DFT results

At the r2SCAN level, NiGe2 (nickel digermanide) [No. 225] shows a cell volume per atom of 15.3 Å^3/atom.
At the r2SCAN+rVV10 level, LuNbO4 (lutetium niobate) [No. 35] shows a cell volume per atom of 12.9 Å^3/atom.
At the PBE level, Cu2ZrGeS4 [No. 6] shows a cell volume per atom of 18.8 Å^3/atom.
According to r2SCAN+rVV10, WMoO6 [No. 31] has a cell volume per atom of 12.3 Å^3/atom.
At the r2SCAN level, ScPd3 [No. 194] shows a cell volume per atom of 15.8 Å^3/atom. In experiments on ScPd3 (Pm-3m), the volume is 15.79 Å³/atom (diffraction).
According to r2SCAN+rVV10, Zn3In2Se6 [No. 146] has a cell volume per atom of 25.2 Å^3/atom.
At the r2SCAN level, Li2WO4 (lithium tungstate) [No. 122] shows a cell volume per atom of 12.5 Å^3/atom. Experiment gives Li2WO4 (C2/c) a volume of 10.36 Å³/atom (diffraction).
At the r2SCAN level, Mg2HfZrAs4 [No. 119] shows a cell volume per atom of 20.6 Å^3/atom.
According to r2SCAN+rVV10, Hg2Zr3Te8 [No. 166] has a cell volume per atom of 33.0 Å^3/atom.
At the PBE level, PdCu4 [No. 84] shows a cell volume per atom of 12.7 Å^3/atom. In the lab, it shows a volume of 12.44 Å³/atom (diffraction).
According to HSE06+D3, CuAlSiSe4 [No. 82] has a cell volume per atom of 22.1 Å^3/atom.
According to r2SCAN, Os2B3 [P63/mmc] has a cell volume per atom of 9.6 Å^3/atom.
According to r2SCAN, MgAl2Se4 [R-3m] has a cell volume per atom of 24.7 Å^3/atom.
According to rev-vdW-DF2, K2HfI6 [P-3] has a cell volume per atom of 41.1 Å^3/atom.
At the r2SCAN+rVV10 level, Rh4Hg2B3 [No. 38] (no spin) shows a cell volume per atom of 13.1 Å^3/atom.
According to r2SCAN+rVV10, K2BiTaO6 [No. 225] has a cell volume per atom of 13.4 Å^3/atom.